Computed values

TASK run on iron(II) diphosphate (Fe₂P₂O₇) (#12), uniaxial [010] strain of +1% finished: maximum atom-resolved spin moment = 3.762 Bohr magnetons
r2SCAN meta-GGA run on InAu₅ (#123) finished: mass density = 16.51 g cm⁻³, a = 3.595 Å, cell parameter along the c axis = 8.559 Å
DFT (PBEsol) run on Rh₃IrMo₈Nb₄ (#8), ε_biax = +3% in the (001) plane finished: mean density of states in a window of roughly ±0.4 eV centred on EF = 1.119 states/eV per atom, E_strain = 42.68 meV per atom, avg. in-plane stress (+ = tension) = 13.79 GPa
optB86b-vdW+SOC run on InNi₂Cu (#119) finished: mean density of states in a window of roughly ±0.2 eV centred on EF = 0.583 states/eV per atom
optB88-vdW run on AuAsSe (#11) finished: mean density of states in a window of roughly ±0.2 eV centred on EF = 0.460 states/eV per atom
DFT (PBEsol) run on Ga4AlN2Sb3 (R3m) finished: mean density of states in a window of roughly ±0.2 eV centred on EF = 0.228 states/eV per atom
MACE-MPA-0 (machine-learned potential) run on Co2Cu5Al (R-3m), +0.75% uniaxial strain along [0001] finished: E_strain = 0.428 meV per atom, uniaxial stress (tension positive) = 1.506 GPa
DFT (PBEsol) run on YBiO2Se (Cmcm), +2.4% biaxial strain in the (100) plane finished: theoretical minimum direct band gap = 1.755 eV
HSE06 hybrid DFT run on Zn₂Mg₂Sr (#139) finished: mean density of states in a window of roughly ±0.2 eV centred on EF = 0.507 states/eV per atom
GW (G0W0@r2SCAN) run on C10H10O4Te2 (P-1), at 0.5 GPa finished: theoretical minimum direct band gap = 4.986 eV
DFT (PBEsol) run on LiZn2GaO4 (I-42m) finished: theoretical minimum direct band gap = 1.760 eV
rev-vdW-DF2 run on zirconium(IV) molybdate (ZrMo₂O₈) (#164), uniaxial [11̄00] strain of +2%, laterally clamped finished: electron effective mass m* = 0.85 m₀
HSE12s run on NiCaO₃ (#221) (remark: doubtful) finished: magnetization M = 0.00 μ_B/atom
LAK run on BiInKCs (#160), at 0.5 GPa finished: volume per atom = 45.1 A^3/atom
PET-OMat-S (machine-learned potential) run on NiB₄ (#166), ε_biax = -1.6% in the (0001) plane finished: E_strain = 4.587 meV per atom, avg. in-plane stress (+ = tension) = -6.700 GPa
HSE06 hybrid DFT run on Ba4Sr3MgGe4 (Pm) finished: average distance from the Ge site to the atoms in its nearest-neighbour shell = 3.373 Å
DFT (PBEsol) run on CuPt₆Fe (#139) finished: magnetization M = 0.00 μ_B/atom; vs experimental value: CuPt6Fe (alloy, Pm-3m): saturation moment per atom = 0.5125 μB (5 K, SQUID magnetization at 5 T)
PET-MAD-S 1.6 (machine-learned potential) run on Hf₆GeAs₂ (#189), P6̄2m-ordered, unlike-pair fraction 42% finished: bulk modulus B0 = 132 GPa
LDA (VWN) run on ZnIrLa (#189) finished: mean density of states in a window of roughly ±0.2 eV centred on EF = 0.480 states/eV per atom
PET-OMat-S (machine-learned potential) run on Ga₅InAsSb₅ (#156), uniaxial [0001] strain of +1.2% finished: volume per atom = 30.2 A^3/atom
LAK run on NiSi2P3 (Imm2) finished: theoretical bandgap energy = 0.00 eV
r2SCAN+D3(BJ) run on TiHf₄SSe₉ (#8) (remark: doubtful) finished: electron effective mass m* = 0.78 m₀
TM run on NiRuAuSi₃ (#6) (remark: doubtful: it includes the strain energy of another functional's geometry) finished: heat of formation = -0.37 eV/atom
rVV10 run on CF₂OS (#14) (remark: without LO-TO splitting) finished: highest phonon wavenumber at q = 0 (without LO–TO splitting) = 1769 cm^-1
EAM (force field) run on Ni₂PtFe₃ (#65), sheared by +3.6% between the [001] and [100] axes finished: E_strain = 4.234 meV per atom, stress in shear = 3.275 GPa
CHGNet 0.3.0+D3(BJ) (machine-learned potential) run on C₆H₁₀N₂O₄ (#72), at 3 GPa finished: lowest optical-branch frequency at the BZ center (negative for an imaginary mode) = 22.69 cm^-1
MACE-MPA-0 (machine-learned potential) run on SnIn₂Se (#43) finished: volume per atom = 33.5 A^3/atom
DFT (PBEsol) run on Ag2GeSTe2 (Cmc21), +0.8% uniaxial strain along [100] finished: E_strain = 0.184 meV per atom, uniaxial stress (tension positive) = 0.292 GPa
HSE06+D3(BJ) run on C₃H₂₀N₄O₁₀ (#42), at 1 GPa finished: volume per atom = 7.7 A^3/atom; vs experimental value: C3H20N4O10 (Fmm2) at ambient pressure: volume = 8.10 Å³/atom (diffraction)
rev-vdW-DF2 run on Pd₄Pt₂NbZr (#123) finished: volume per atom = 15.8 A^3/atom
DFT (PBEsol) run on CoFeBa₆C₈ (#2) finished: a = 6.224 Å, b = 6.231 Å, cell parameter along the c axis = 8.721 Å, mass density = 5.376 g cm⁻³, mean nearest-neighbour (NN) spacing = 1.958 Å
DFT (PBEsol) run on Cu₃TiZr₂ (#123) finished: volume per atom = 15.8 A^3/atom